Task: estimate the DFT-HSE06 result for InAl3As3Sb in Amm2.
Answer: theoretical maximum gap around the Fermi energy 1.267 eV and theoretical E_gap (HOMO-LUMO) 1.267 eV

Q: What does DFT-HSE06 give for monoclinic Nb6Mo (100) in C2/m, no. 12 (15.3 Å thin film)?
A: The vacuum work function is 3.93 eV.

Task: estimate the PBEsol+DMFT result for tetragonal LaRh2SiP in I4mm, no. 107.
Answer: long-time d-shell moment in the paramagnet (maximum over sites) 0.076 μB, largest instantaneous d-shell moment m_inst 1.197 μB and quasiparticle mass renormalisation 1.095

Q: What does DFT-r2SCAN give for monoclinic hafnium disilicide in C2/c, no. 15?
A: The electronic DOS in a window of about ±0.4 eV centered on the Fermi energy is 0.242 states/eV per atom.

Task: estimate the DFT-HSE06 result for a neutral H interstitial (H_{i}) in monoclinic Pd7Cu3 in C2/m, no. 12 (supercell of 30 atoms, under palladium-rich conditions) (remark: doubtful: it includes the strain energy of another functional's geometry).
Answer: defect formation enthalpy ΔHf -0.18 eV

Task: estimate the DFT-r2SCAN result for a neutral Ca-on-Se antisite defect (CaSe) (next to 3 Ca and 3 La) in rhombohedral Ca3La5Se8 in R-3m, no. 166 (32-atom supercell).
Answer: electronic DOS in a window of about ±0.4 eV centered on the Fermi energy 0.486 states/eV per atom

Q: What does DFT-r2SCAN give for tetragonal Ir2PtCo3 in P4/mmm, no. 123 (remark: doubtful)?
A: The elastic stiffness coefficient c44 is 140.8 GPa, the Poisson's ratio (Hill) is 0.294, the longitudinal wave speed cL in a polycrystal is 4.972 km s⁻¹, the vt (polycrystal) is 2.686 km s⁻¹ and the Debye temperature ΘD from the average sound velocity is 378.1 K.

Task: estimate the SCAN+rVV10 result for orthorhombic UMoC2 (010) in Pnma, no. 62 (7.9 Å thin film).
Answer: vacuum work function 3.50 eV

Q: What does DFT-r2SCAN give for a neutral Ba-site vacancy (VBa) in tetragonal BaCu2O4 in I4_1/a, no. 88 (28-atom supercell)?
A: The average outward movement of the atoms coordinating the defect site is 0.021 angstrom and the largest displacement magnitude among host-lattice atoms is 0.209 angstrom.

Task: estimate the DFT-r2SCAN result for a neutral Pd-on-Ga antisite defect (PdGa) in tetragonal Y2Pd2Ga in P4/mbm, no. 127 (30-atom supercell).
Answer: electronic DOS in a window of about ±0.4 eV centered on the Fermi energy 0.535 states/eV per atom

Q: What does DFT-r2SCAN give for rhombohedral Sn2Te2Se in R-3m, no. 166 (remark: doubtful: it includes the strain energy of another functional's geometry)?
A: The E_f is -0.28 eV/atom.

Task: estimate the r²SCAN+rVV10 result for a neutral Ga-site vacancy (VGa) (next to 4 P) in monoclinic InGa3P3Sb in Pm, no. 6 (32-atom supercell, referenced to the pure elements) (remark: doubtful: it includes the strain energy of another functional's geometry).
Answer: defect formation enthalpy ΔHf 3.89 eV

Task: estimate the WC result for Pd3CuZn in Cmcm.
Answer: theoretical VBM–CBM gap 0.00 eV

Q: What does PET-OMAD-S+D3(BJ) (machine-learned potential) give for monoclinic InSb3S6 in P2_1/m, no. 11?
A: The lowest zone-center optical phonon frequency (negative if imaginary) is 29.99 1/cm.

Task: estimate the DFT-HSE06 result for a neutral Al-on-Ti antisite defect (AlTi) in monoclinic Ti2NbRu6Al3 in C2/m, no. 12 (24-atom supercell).
Answer: electronic DOS in a window of about ±0.4 eV centered on the Fermi energy 0.414 states/eV per atom

Q: What does HISS give for a freestanding sheet of monoclinic ZrVSe4 in P2/m, no. 10 (1-layer-thick film)?
A: The net spin moment is 0.22 μB/atom.

Q: What does r²SCAN+D3(BJ) give for triclinic Rb2NbVO2I8 in P-1, no. 2?
A: The Nb–neighbour distance averaged over the 2 closest atoms is 1.921 angstrom.

Task: estimate the MS-PBEl result for an As-for-Ge substitution (AsGe) (next to 2 Ge and 2 Si) in monoclinic Sn3Ge4Si5 in Pm, no. 6 (1/8 substitution).
Answer: electronic DOS in a window of about ±0.4 eV centered on the Fermi energy 0.134 states/eV per atom

Task: estimate the PBEsol+DMFT result for the (110) surface of Ti2MnFe in Fm-3m (8.3 Å film).
Answer: long-time d-shell moment in the paramagnet (maximum over sites) 2.341 μB and largest instantaneous d-shell moment m_inst 2.873 μB

Q: What does r²SCAN+D3(BJ) give for a neutral Se-on-S antisite defect (Se_{S}) (site 3 of 3) in orthorhombic MoVS3Se in Pmm2, no. 25 (24-atom supercell)?
A: The average outward movement of the atoms coordinating the defect site is 0.035 angstrom and the largest displacement magnitude among host-lattice atoms is 0.036 angstrom.

Task: estimate the WC result for trigonal NaAg2TlSe2 (11-20) in P-3m1, no. 164 (4.5 Å thin film).
Answer: electron affinity 3.00 eV

Q: What does MACE-MPA-0 (machine-learned potential) give for the (10-10) surface of Rb2LiTiCl6 in P-3m1 (18.1 Å film)?
A: The surface energy γ is 0.11 J/m^2.

Q: What does DFT-r2SCAN give for cubic MgAgP (110) in F-43m, no. 216 (4.3 Å thin film)?
A: The electron affinity is 3.49 eV.

Task: estimate the DFT-PBEsol result for monoclinic YScN2 (010) in C2/m, no. 12 (9.9 Å thin film).
Answer: ionization potential (IP) 3.15 eV

Q: What does DFT-HSE06 give for ZnWO4 in P2/c?
A: The atomic volume is 11.1 Å^3/atom.
Measurements on it find a volume of 11.03 Å³/atom (diffraction).

Q: What does r²SCAN+rVV10+SOC give for the (100) surface of LaGaAl3 in I4mm (4.3 Å film) (remark: doubtful: it includes the strain energy of another functional's geometry)?
A: The surface energy γ is 1.19 J/m^2.

Q: What does DFT-r2SCAN give for a Na-for-Zr substitution (NaZr) (14-fold site) in tetragonal Zr3Pt5 in P4/mmm, no. 123 (1/12 substitution)?
A: The electronic DOS in a window of about ±0.4 eV centered on the Fermi energy is 0.477 states/eV per atom.

Q: What does DFT-r2SCAN give for a neutral Sn interstitial (Sn_{i}) in monoclinic Mg6Sn5Bi in C2/m, no. 12 (24-atom supercell)?
A: The largest displacement magnitude among host-lattice atoms is 0.807 angstrom.

Q: What does DFT-HSE06 give for a neutral Zr-site vacancy (VZr) (8-fold site) in hexagonal Zr5Sn3N in P6_3/mcm, no. 193 (36-atom supercell, referenced to the pure elements) (remark: doubtful: it includes the strain energy of another functional's geometry)?
A: The defect formation enthalpy ΔHf is 2.12 eV.

Task: estimate the BEEF-vdW result for LaYSbBi in R3m.
Answer: electronic DOS in a window of about ±0.4 eV centered on the Fermi energy 0.186 states/eV per atom

Q: What does DFT-PBEsol give for a Pt-for-Co substitution (PtCo) in orthorhombic LaCoIr in Imma, no. 74 (12.5% Pt-doped)?
A: The electronic DOS in a window of about ±0.4 eV centered on the Fermi energy is 1.074 states/eV per atom.

Task: estimate the mTASK result for orthorhombic InAl4As3Sb2 (010) in Imm2, no. 44 (8.4 Å thin film).
Answer: electron affinity 3.45 eV